[r2SCAN] K₂Mo₂O₇ in P1̄: average volume per atom = 16.0 Å³ per atom [measured: volume = 15.79 Å³/atom (diffraction)]
[revPBE] β-K₃AlF₆: average volume per atom = 17.1 Å³ per atom
[LDA] hcp Tc in P6₃/mmc: average volume per atom = 13.8 Å³ per atom [measured: volume = 14.30 Å³/atom (diffraction)]
[r²SCAN0] Sc₅Si₃ in P6₃/mcm: average volume per atom = 19.5 Å³ per atom
[B3LYP] rock-salt KBr in Fm3̄m: average volume per atom = 38.3 Å³ per atom [measured: volume = 35.94 Å³/atom (diffraction)]
[PBEsol] A15 Nb₃Sn: average volume per atom = 18.2 Å³ per atom [measured: volume = 18.49 Å³/atom (diffraction)]
[r²SCAN+D3] 1T-TiS₂: average volume per atom = 19.1 Å³ per atom [measured: volume = 18.96 Å³/atom (diffraction)]
[PBE] CuN₃ in I4₁/a: average volume per atom = 19.7 Å³ per atom
[r²SCAN, at 300 K with vibrations] L12 ScAl₃: average volume per atom = 17.3 Å³ per atom
[r²SCAN+D3] 6H-Ba₃ZnSb₂O₉: average volume per atom = 14.2 Å³ per atom [measured: volume = 14.29 Å³/atom (diffraction)]
[BEEF-vdW] GdRh in Pm3̄m: average volume per atom = 21.2 Å³ per atom [measured: volume = 20.27 Å³/atom (diffraction)]
[SCAN] LaRh in Cmcm: average volume per atom = 23.4 Å³ per atom
[vdW-DF2] 1T-HfTe₂: average volume per atom = 35.2 Å³ per atom
[r2SCAN] CsCl-type LaAg in Pm-3m: average volume per atom = 27.8 Å³ per atom [measured: volume = 26.58 Å³/atom (diffraction)]
[HSE06] chalcopyrite AgGaSe₂: average volume per atom = 25.1 Å³ per atom [measured: volume = 24.42 Å³/atom (diffraction)]
[PBE] gamma′-Ni₃Al: average volume per atom = 11.4 Å³ per atom
[B3LYP] CaGa₂O₄ in Pna2₁: average volume per atom = 13.5 Å³ per atom [measured: volume = 12.69 Å³/atom (diffraction)]
[optB86b-vdW] scheelite CaWO₄: average volume per atom = 13.0 Å³ per atom [measured: volume = 13.03 Å³/atom (diffraction)]
[vdW-DF3-opt2] beta-Ba₂TiO₄: average volume per atom = 17.6 Å³ per atom [measured: volume = 17.61 Å³/atom (diffraction)]
[rVV10] L12 ScRh₃: average volume per atom = 15.5 Å³ per atom [measured: volume = 14.83 Å³/atom (diffraction)]
[r2SCAN] Bi₂Hg₃S₂Cl₈ in C2/m: average volume per atom = 27.4 Å³ per atom [measured: volume = 26.40 Å³/atom (293 K, diffraction)]
[HSEsol] LaCoGe₃ in I4mm: average volume per atom = 17.8 Å³ per atom [measured: volume = 18.67 Å³/atom (diffraction)]
[MS2] C15 HfCo2 in Fd-3m: average volume per atom = 13.4 Å³ per atom [measured: volume = 13.68 Å³/atom (diffraction)]
[r²SCAN+D3] K2S in Fm-3m: average volume per atom = 33.0 Å³ per atom [measured: volume = 33.65 Å³/atom (diffraction)]
[PET-OMat (a learned potential that was trained on PBE), at its own relaxed structure and not DFT's] VCl₃ in R3̄: average volume per atom = 26.7 Å³ per atom [measured: volume = 22.62 Å³/atom (diffraction)]
[PBE+D3] layered perovskite Sr₂RuO₄ in I4/mmm: average volume per atom = 13.6 Å³ per atom [measured: volume = 13.64 Å³/atom (diffraction)]
[revPBE+D3] body-centered cubic K: average volume per atom = 70.8 Å³ per atom [measured: volume = 75.62 Å³/atom (diffraction)]
[PBE0] AgAsSe2 in R-3m: average volume per atom = 21.5 Å³ per atom [measured: volume = 22.54 Å³/atom (diffraction)]
[r²SCAN0] Hg₇InS₆Cl₅ in P1̄: average volume per atom = 26.0 Å³ per atom [measured: volume = 25.02 Å³/atom (293 K, diffraction)]
[AM05] Mg10Si3O14(OH)4 in Pnn2: average volume per atom = 9.0 Å³ per atom [measured: volume = 8.94 Å³/atom (diffraction)]
[optB88-vdW] hexagonal Na₃Sb in P6₃/mmc: average volume per atom = 29.0 Å³ per atom [measured: volume = 29.48 Å³/atom (diffraction)]
[vdW-DF2] EuF3 in Pnma: average volume per atom = 13.7 Å³ per atom [measured: volume = 12.74 Å³/atom (diffraction)]